Computed values

When TaNbO2Br4I2 in Cm is calculated with r2SCAN+D3(BJ), the mass per unit volume is 5.209 g cm⁻³, the mean distance to the closest neighbouring atom is 2.328 Å, the unit cell dimension a is 14.04 Å, the lattice parameter b is 3.834 Å, the lattice constant c is 12.09 Å and the β (conventional cell) is 120.5 °.

When In₂GaAl₃P₆ in P3m1, trigonal is calculated with r²SCAN, the mass per unit volume is 3.535 g cm⁻³, the mean distance to the closest neighbouring atom is 2.397 Å, the unit cell dimension a is 3.958 Å, the lattice constant c is 19.60 Å and the average of the 4 shortest interatomic distances from the P site is 2.434 Å.

When Hf₅GaN₄ in I4/m, tetragonal (at 6 GPa) is calculated with optB88-vdW, the calculated Eg is 0.00 eV.

We ran HSE on WPt₂Ni₂ in C2/m, monoclinic and found that its density of states N(E) averaged over approximately EF ± 0.2 eV is 0.473 states/eV per atom, its polycrystalline shear modulus in the Voigt-Reuss-Hill approximation is 108.5 GPa, its Young's modulus E in the Hill approximation is 288.6 GPa, its Poisson's ratio νH in the Hill approximation is 0.329, its aggregate compressional wave velocity VP is 4.963 km s⁻¹ and its S-wave velocity of the polycrystalline material is 2.505 km s⁻¹.

When MgZn7S5Se3 in P3m1 is calculated with optB88-vdW, the volume per atom is 22.1 A^3/atom.

When HfZr2TiO8 in Pm (+3% biaxial strain in the (001) plane) is calculated with HSE, the calculated Eg is 4.88 eV.

We ran BEEF-vdW on ordered In₀.₈Ga₀.₂P₀.₂As₀.₈ in Imm2, orthorhombic and found that its bulk modulus B is 49 GPa.

We ran MS1 on Sc₄S in R3̄m, rhombohedral and found that its formation enthalpy is -0.72 eV atom⁻¹.

When LaCoSi₂ in Cmcm, orthorhombic is calculated with r²SCAN (remark: doubtful), the volume per atom is 18.0 A^3/atom.

We ran rMS-RPBEl on Pb₂IrRhN₂ in Pmmm, orthorhombic and found that its formation enthalpy is 0.64 eV atom⁻¹.

When CoSn₂ in I4/mcm, tetragonal ([110] axis strained uniaxially by +3%) is calculated with CHGNet 0.3.0 (machine-learned potential), the volume per atom is 18.9 A^3/atom. Experimentally, unstrained CoSn2 (I4/mcm) has a volume of 18.42 Å³/atom (diffraction).

We ran GGA-PBEsol on Cu₂HgGeTe₂SSe in Cm, monoclinic (+2.4% strain along the [001] axis, no transverse cell relaxation) (remark: without LO-TO splitting) and found that its maximum zone-center phonon frequency (no LO-TO splitting) is 288 cm⁻¹.